Calculated properties

monoclinic Pr2YPt2 (space group C2/m, No. 12) by r²SCAN (remark: 4f moments left out) → largest atomic moment 0.09 μB, magnetisation 0.04 T, size of the spin polarisation at Fermi level 1 %
rhombohedral ThCl (space group R-3m, No. 166) by optB86b-vdW → density 7.30 g/cm³, states at Fermi level 0.54 per eV per atom
(11-20) hexagonal La3Ni2IrAl3 surface (space group P-62m, No. 189), spin-unpolarized by r²SCAN → surface energy 1.14 J/m2
1 µm of Al4As3Sb, doped to 1e15 cm⁻³ by VASP (mBJ) → breakdown voltage 48.0 V, electrons' ionisation threshold 3.15 eV, field at which holes ionise 10⁴ times per cm 0.590 MV/cm
three-coordinated fluorine in 4-nm-thick HfO2 on top of 1-nm-thick SiO2 with a dipole potential step of +0.2 V by HSE06 → binding energy 0.000 eV
annealed Ga-doped Si (Ga content 10^20.25 cm⁻³, growth temperature 1200 °C, hydrogen pressure during growth 10^−1 bar, annealing temperature 300 °C) by VASP (PBEsol) (remark: in holes, at the solubility limit) → log10 of the doping limit per cm³ 20.35
(021) monoclinic BiSbBr4Cl2 surface (space group C2, No. 5) by optB86b-vdW → surface energy 0.20 J/m2
orthorhombic YAgTe2 (space group P2_12_12_1, No. 19) by r²SCAN → formation energy -1.09 eV/atom
trigonal Y2O2Se (space group P-3m1, No. 164) by r²SCAN → volume 17.3 Å³/atom
WC/HfO2 (2.2 nm)/SiO2 (0.5 nm) with 1 C and 2 N in the oxygen plane by Tsu-Esaki tunnelling with the PBEsol/HSE06 barrier and PBEsol band mass → log10 of the gate leakage -4.03 A/cm²
ScMgAu2 (space group Fm-3m), (100) surface by r2SCAN+rVV10 → surface energy 1.66 J/m2
(100) α-GeS surface by band alignment in G0W0 (on r2SCAN's bands) → ionisation energy by G0W0 5.57 eV, electron affinity by G0W0 3.86 eV [lab value: GeS (Pnma): electron affinity 4.11 eV (photoemission ionisation energy minus band gap); GeS (orthorhombic layered, Pnma): ionisation energy 5.74 eV (XPS)]
cubic AgSc4InS8 (space group F-43m, No. 216) by r²SCAN → density 3.54 g/cm³, energy above competing phases -11 meV/atom, cohesive energy 4.95 eV/atom
hexagonal LaAlSi (space group P-6m2, No. 187), face: (0 0 1), rich: Si by r²SCAN → surface energy of the lowest termination of (001) where Si is richest 0.92 J/m², work function of the lowest termination of (001) where Si is richest 4.49 eV
Li4SiTeS3 (space group Pnma) by r²SCAN → formation energy -1.19 eV/atom
orthorhombic LiZn2AlTe4 (space group Pnma, No. 62), point defect Sb(Te) by the study of a defect (r2SCAN+rVV10, against HSE06's band edges) → defect's formation energy in mid-gap, under the growth that favours it 0.50 eV, peak energy of the acceptor's emission 0.69 eV, defect's classical barrier to capture 0.18 eV